## MgCu2-type Al2Lu
DFT (PBE) results
density of states within about 0.2 eV of the Fermi level: 0.589 states/eV per atom

## B2 CuZr
DFT (PBEsol) results
density of states within about 0.2 eV of the Fermi level: 1.346 states/eV per atom
mean Fermi velocity: 3.077 10⁵ m/s
largest spin moment on one atom: 0.000 μB

## InAl2Sb3 (P3m1), at 4.5 GPa
DFT (LDA) results
hole mass (harmonic mean over directions): 0.146 m_e

## Al3As5Ga5N3 (P3m1)
DFT (LDA) results
volume: 17.6 Å³ per atom

## TiC (P63/mmc)
DFT (LDA) results
remark: doubtful: it includes the strain energy of another functional's geometry
energy of formation: -0.62 eV per atom
experimental value: TiC (NaCl type, Fm-3m): formation enthalpy -185 kJ/mol, or -0.959 eV/atom (298 K)

## Hf5CN4 (R-3m), +3% biaxial strain in the (0001) plane, other dimensions held
MACE-MPA-0 (machine-learned potential) results
energy relative to the unstrained cell: 38.88 meV/atom
mean in-plane stress, positive in tension: 16.22 GPa

## anti-CdI2-type dititanium monoxide, +1.5% biaxial (0001) strain at constant perpendicular cell length
PET-MAD-S 1.6 (machine-learned potential) results
energy relative to the unstrained cell: 6.770 meV/atom
mean in-plane stress, positive in tension: 5.726 GPa

## Ag2Cu3Pt (Cm)
DFT (PBEsol) results
volume: 13.9 Å³ per atom

## B3InN2P2 (P3m1)
PET-OMat-S (machine-learned potential) results
remark: doubtful: it includes the strain energy of another functional's geometry
energy of formation: -0.03 eV per atom

## HgPb2SnTe4 (I4/mmm)
DFT (r2SCAN) results
remark: doubtful: it includes the strain energy of another functional's geometry
energy relative to the P4mm order: 1.619 meV/atom

## C2SiTi3 MAX phase
DFT (PBE) results
lattice constant a: 3.072 Å
lattice constant c: 17.74 Å
density: 4.482 g/cm³
mean distance to the nearest neighbour: 2.210 Å
shortest distance from Ti to its first shell of neighbours: 2.091 Å
longest distance from Ti to its first shell of neighbours: 2.189 Å
experimental value: a = 3.065, c = 17.67 Å (powder, XRD), density 4520 kg/m³

## Al3B3N4Sb2 (P3m1)
TPSS results
density of states within about 0.4 eV of the Fermi level: 0.151 states/eV per atom